## Pb2MgSbBi (Cmc21)
GAM results
remark: doubtful: it relaxed to a cell whose proportions differ from the given one's by over 8%
cell volume per atom: 33 A^3/atom

## Hf4PbC2Se (P-6m2)
PET-OMat-S (machine-learned potential) results
cell volume per atom: 17 A^3/atom

## C5H6N2O4 (P-1), pressure: 3 GPa
r²SCAN+D3(BJ)-ATM results
remark: doubtful
electron effective mass m*: 2.50 m0

## C4H4N8O2 (P21/c), at 1.5 GPa
HSE06+D3(BJ) results
theoretical band gap: 3.4 eV

## MnCo4Pd4 (I4/mmm), in the MnCo4Ni4 lattice
r²SCAN results
single-crystal elastic constant C13: 367.8 GPa
single-crystal elastic constant C33: 488.2 GPa
single-crystal elastic constant C44: 201.3 GPa
largest atomic spin magnetic moment: 3.566 μ_B
ν (Hill average): 0.360
v_L (polycrystal): 6.981 km s⁻¹

## Zr2CoPtCu2In2 (P-4m2)
r²SCAN results
transverse sound velocity v_t of the polycrystalline aggregate: 2.275 km s⁻¹
θ_D from the mean sound velocity: 297.3 K

## L12 TiNi3 (Pm-3m)
BEEF-vdW results
remark: doubtful: the average over energy may be far from the value at the Fermi level itself, and can even change the other way
density of electronic states g(E) within roughly 0.2 eV on either side of the Fermi level: 0.667 states/eV per atom

## Sc2Se2Te (R3m)
optPBE-vdW results
remark: without LO-TO splitting
ω_max(Γ): 268 cm^-1

## MgBeZn2Se4 (I-42m)
r²SCAN results
theoretical smallest direct gap: 2.703 eV

## Hf6MnAsP (P-6), moments aligned ferromagnetically
HSE results
density of electronic states g(E) within roughly 0.4 eV on either side of the Fermi level: 0.416 states/eV per atom
degree of spin polarisation around E_F: -2.65 %

## urea (CH4N2O), pressure: 6 GPa
HSE06+D3 results
length of lattice vector a: 5.082 Å
c lattice constant: 4.562 Å
density: 1.693 g/cm³
average nearest-neighbor distance: 1.075 Å
minimum first-shell coordination distance d_min of O: 1.271 Å
longest O–neighbour distance in the first coordination sphere: 1.271 Å
measured: CH4N2O (P-421m) at ambient pressure: a = 5.576, c = 4.692 Å (100 K, diffraction)

## CsH3Cu2S2O10 (C2/m)
HSE results
remark: doubtful: the k-points may have missed a band edge, or a crossing of bands
theoretical band gap: 0.2 eV

## Ti8Fe6CoIr (I4/mmm)
r²SCAN results
remark: doubtful
cell volume per atom: 13 A^3/atom

## CaPb2Se3 (I4/mmm), in the CaPb2S3 lattice
HSE results
average nearest-neighbor distance: 2.907 Å
average distance from the Se site to its 6 nearest neighbors: 2.947 Å

## Fr4CaP2 (R-3m)
GGA-PBEsol results
density of electronic states g(E) within roughly 0.2 eV on either side of the Fermi level: 0.795 states/eV per atom
G_H: 3.89 GPa
E_VRH: 10.50 GPa
single-crystal elastic constant C11: 17.78 GPa
single-crystal elastic constant C12: 7.22 GPa
single-crystal elastic constant C13: 6.96 GPa

## FePdSe4 (R-3)
HISS results
density of electronic states g(E) within roughly 0.4 eV on either side of the Fermi level: 0.332 states/eV per atom

## 3R-niobium(IV) sulfide (R3m)
LDA (VWN) results
density of electronic states g(E) within roughly 0.2 eV on either side of the Fermi level: 0.942 states/eV per atom
average electron speed at the Fermi level: 2.285 10⁵ m/s

## GeSc2Te4 (I-4), in the GeIn2Te4 lattice
LDA results
theoretical band gap: 0.5 eV

## Mn4Pt4Ni (I4/mmm)
r²SCAN results
remark: not the ground state
density of electronic states g(E) within roughly 0.2 eV on either side of the Fermi level: 0.762 states/eV per atom
degree of spin polarisation around E_F: -2.44 %
largest atomic spin magnetic moment: 3.749 μ_B

## C3H5ClN2S (P21/c)
HSE06+D3 results
average S-site bond length (first coordination sphere): 1.366 Å

## herzenbergite (stannous sulfide), -1.6% (001) biaxial strain
HSE results
theoretical smallest direct gap: 1.714 eV
measured: unstrained SnS (orthorhombic puckered-layer (Pmcn), Pnma): smallest direct gap 1.28 eV (300 K, polarized reflection/transmission)

## Bi4SSeTe4 (R3m), uniaxial ε_[11-20] = +2%, ε_⊥ = 0
r²SCAN+rVV10 results
elastic strain energy: 2.951 meV/atom
longitudinal stress in uniaxial tension (+) or compression (−): 1.466 GPa

## wurtzite cadmium(II) telluride (P63mc), applied [11-20]–[1-100] shear of +1.2%
LDA results
electron effective mass m*: 0.06 m0
measured: unstrained CdTe (zincblende, F-43m): electron mass 0.1 m_e (300 K)

## Ta3Cr2Mo4 (P-3m1), +2.25% uniaxial strain along [1-100]
HSE results
theoretical band gap: 0.0 eV

## Hf3Ga2 (P4/mbm), +3% (001) biaxial strain
HSE results
density of electronic states g(E) within roughly 0.2 eV on either side of the Fermi level: 0.702 states/eV per atom
half-trace of the in-plane stress tensor (compression negative): 1.738 GPa

## IrCuO3 (C2/m)
GGA-PBEsol results
cell volume per atom: 11 A^3/atom

## Rh3Ni (P63/mmc), at 8 GPa
vdW-DF-cx results
density of electronic states g(E) within roughly 0.2 eV on either side of the Fermi level: 1.735 states/eV per atom
degree of spin polarisation around E_F: -2.62 %
largest atomic spin magnetic moment: 0.672 μ_B

## GaInPAs (Pmm2)
WC results
formation energy per atom: -0.2 eV/atom

## TaRhNi4 (F-43m), (111) biaxial strain, ε_∥ = +2%, ε_⊥ = 0
PET-OMat-S (machine-learned potential) results
elastic strain energy: 15.71 meV/atom
half-trace of the in-plane stress tensor (compression negative): 9.703 GPa

## carbon dioxide (P42/mnm), pressure: 1.5 GPa
HSE06+D3 results
electron effective mass m*: 0.71 m0

## FeSi5 (I4/mcm), -2% (001) biaxial strain
CHGNet 0.3.0 (machine-learned potential) results
cell volume per atom: 13 A^3/atom

## AgCu8 (P-31m), +0.5% [1-100] uniaxial strain
GGA-PBEsol results
elastic strain energy: 0.141 meV/atom
longitudinal stress in uniaxial tension (+) or compression (−): 0.880 GPa